DFT results

| crystal | symmetry | case | theory | remark | result | experiment |
|---|---|---|---|---|---|---|
| GaAl2As3 | Cc | Ga vacancy | r2SCAN with HSE06 band edges | - | unpaired electrons (charge +1) 0.00; unpaired electrons (charge -1) 2; unpaired electrons (charge -2) 1; unpaired electrons (charge -3) 0.00 | - |
| beta-ferrous sulfate | - | - | r2SCAN+U | - | volume 12 Å³ per atom | volume = 11.81 Å³/atom (293 K, diffraction) |
| Y2BiO2(103) surface | #139 | terminated by O over Y2Bi | DFT-r2SCAN | - | surface energy 0.8 J/m² | - |
| MgScGaO4 | Imma | Mg vacancy | DD-RSH-CAM | - | transition level above valence band (+2/0) 1.64 eV; transition level below conduction band (+2/0) 4.79 eV; transition level above valence band (0/-1) 2.32 eV; transition level below conduction band (0/-1) 4.10 eV; transition level above valence band (-1/-2) 2.91 eV; transition level below conduction band (-1/-2) 3.51 eV | - |
| Y3Rh2AgIn3 | P-62m | (11-21) surface, ending in half a plane of Ag over In and, on the other side, ending in half a plane of Ag over 2 Rh | DFT-r2SCAN | - | mean surface energy 1.11 J/m²; mean tensile surface stress averaged over directions 1.0 N/m | - |
| Hf2GaC(10-11) surface | #166 | terminated by Hf over C | DFT-r2SCAN | - | work function 3.5 eV | - |
| α-strontium cyanamide | - | lithium incorporated on the strontium sublattice | r2SCAN with HSE06 band edges | further charges may be stable | transition level above valence band (0/-1) 1.35 eV; transition level below conduction band (0/-1) 3.48 eV | - |
| Cu2ZnSi0.875Sn0.125S4 | #31 | randomly mixed alloy | DFT-HSE06 | - | calculated band gap 2.3 eV | - |
| LuVxMn1−xO3 (x = 0.25) | #62 | randomly mixed alloy | r2SCAN+U | - | mean sizes of spin moments in atomic spheres (Mn) 3.37 μB; mean sizes of spin moments in atomic spheres (V) 1.46 μB | - |
| Mg3SeS2 | #71 | sulfur vacancy, optimal growth conditions for forming the defect | r2SCAN with HSE06 band edges | further charges may be stable | formation energy with Fermi level in mid gap 0.44 eV | - |
| Co3Fe(PO4)4(010) surface | #6 | terminated by 2 O over CoFeP2O4, from the bulk band edges | DFT-HSE06 | - | ionization potential 9.7 eV | - |
| indium tellurate | #150 | antimony incorporated on the tellurium sublattice, on the 1a site, fractional coordinates 0, 0, 0 | r2SCAN with HSE06 band edges | further charges may be stable | transition level above valence band (0/-1) 1.10 eV; transition level below conduction band (0/-1) 1.99 eV | - |
| barium zinc pyrophosphate | #2 | neutral oxygen vacancy, 2i site at (0.22, 0.52, 0.75), O-rich conditions | DFT-r2SCAN | - | unrelaxed formation energy 4.71 eV; change of net moment 0.0 μB | - |
| diamond-cubic germanium | - | arsenic at a substitutional site adjacent to a monovacancy | DFT-HSE06 | - | binding energy (positive if they attract) (As_Ge(+1) + v_Ge(-1) → As_Ge–v_Ge(0)) 0.94 eV; binding energy (positive if they attract) (As_Ge(+1) + v_Ge(-2) → As_Ge–v_Ge(-1)) 1.11 eV; binding energy (positive if they attract) (As_Ge(+1) + v_Ge(-3) → As_Ge–v_Ge(-2)) 1.30 eV; binding energy (positive if they attract) (As_Ge(+1) + v_Ge(-4) → As_Ge–v_Ge(-3)) 1.43 eV | - |
| Ba2Sr3Sb4(100) surface | #14 | terminated by Sb over Ba, from the bulk band edges | r2SCAN+rVV10 | - | ionization potential 4.5 eV | - |
| ZnGa2S4 | P-42m | interstitial H, in the growth that favours it most | r2SCAN with HSE06 band edges | - | formation energy with Fermi level in mid gap 1.19 eV | - |